C2H14N2O6P2 (P21/c): calculated and measured properties

Volume: calculated: r²SCAN+rVV10 8.6 Å³/atom | experiment: 9.12 Å³/atom (293 K, diffraction)